Computed values

| Formula | Space group | System | Functional | Remark | Result | observed |
|---|---|---|---|---|---|---|
| BeBr2 | Ibam | - | PBE+D3(BJ) | - | volume 26.3 Å³ per atom | volume = 26.77 Å³/atom (diffraction) |
| graphite (C) | P6₃/mmc, no. 194 | 2D sheet, 4 layers | rSCAN | doubtful | work function 4.45 eV | C (graphene, P63/mmc): work function = 4.39 eV (monolayer, threshold X-PEEM) |
| Heusler VFe₂Al | - | neutral vanadium antisite on the Al site, 32-atom cell, from the pure elements | SevenNet-l3i5 (machine-learned potential) | - | defect formation energy 1.09 eV | - |
| tetragonal rutile SnO₂ | - | N substituting for O, 1 in 32 | DFT (PBEsol) | - | net spin moment of the cell 1 μB; largest spin moment on one atom 0.673 μB | - |
| tetragonal Ba₂TiRuO₆ | P4/mmm, no. 123 | H substituting for O (next to 1 Ru and 1 Ti), 16.7% H | AM05 | - | density of states within about 0.4 eV of the Fermi level 0.296 states/eV per atom; spin polarisation near the Fermi level -3.70 %; net spin moment of the cell 0.197 μB; largest spin moment on one atom 0.076 μB | - |
| lautite (CuAsS) | Pnma | neutral As vacancy, 24-atom cell, from the pure elements | DFT (PBEsol) | - | defect formation energy 1.43 eV | - |
| rhombohedral Mg₂TiSnO₆ | R3, no. 146 | - | MACE-MPA-0+D3(BJ) (machine-learned potential) | - | elastic constant C44 72.47 GPa; highest zone-centre vibration of the computed cell 675.7 cm⁻¹ | - |
| layered LiNbO₂ | - | F substituting for O, 1 in 16 | DFT (PBEsol) | - | substitution energy 2.06 eV | - |
| cubic Mg₂CdPr | Fm-3m, no. 225 | - | DFT (PBE) | - | elastic Debye temperature 213.8 K | - |
| triclinic BiSb₃Te₆ | P1, no. 1 | - | DFT-LDA | - | calculated gap between filled and empty levels 0.158 eV | - |
| NaCl-type LiI(110) slab | - | 8.5 Å film | r2SCAN+D3(BJ) | - | electron affinity 1.79 eV | LiI (Fm-3m): electron affinity = 1.4 eV |
| In | - | (001)-oriented slab, about 13 Å thick, with Mo for the outermost In | DFT (PBE) | - | spin polarisation near the Fermi level -21.58 %; largest spin moment on one atom 1.351 μB | - |